crystal, space group, system, functional, remark, result, observed
TiO2(B), C2/m, uniaxial strain ∥ [010]: +1%, GFN1-xTB (tight binding), -, strain energy 0.546 meV per atom; uniaxial stress (tension positive) 1.640 GPa, -
Mo4S3Se4Te, P3m1, -, GFN1-xTB (tight binding), doubtful: it relaxed to a cell whose proportions differ from the given one's by over 8%, bulk modulus B 51 GPa, -
MgCo6Ge6, P6/mmm, +1% biaxial strain in the (10-10) plane, DFT-r2SCAN, -, volume 13 Å3/atom, unstrained MgCo6Ge6 (P6/mmm): volume = 13.27 Å³/atom (diffraction)
PtAuIn4, R-3m, -, DFT-PBE, -, volume 24 Å3/atom, -
Mg3ZnSn2O8, R-3m, -, rigid-ion Morse (force field), -, volume 12 Å3/atom, -
2H-WSe2, -, ε_biax = -1% in the (0001) plane, PBE+D3(BJ), -, calculated VBM–CBM gap 0.9 eV, WSe2 (P63/mmc): band gap = 1.2 eV (n-type)
Sc2InN3, P-3m1, "uniaxial strain ∥ [0001]: +2%, transverse dimensions constant", DFT-r2SCAN, -, hole effective mass (harmonic mean over directions) 0.424 m₀; strain energy 5.828 meV per atom; uniaxial stress (tension positive) 7.849 GPa, -
Zn2SeTe, R3m, -, SevenNet-l3i5 (machine-learned potential), -, ΔHf -0.6 eV per atom, -